Calculated properties

SrZnO2 (Cmcm) / DFT (PBEsol) / calculated E_g^dir: 2.126 eV [measured: SrZnO2 (Pnma): band gap = 3.95 eV (nanostructure, optical absorption edge)]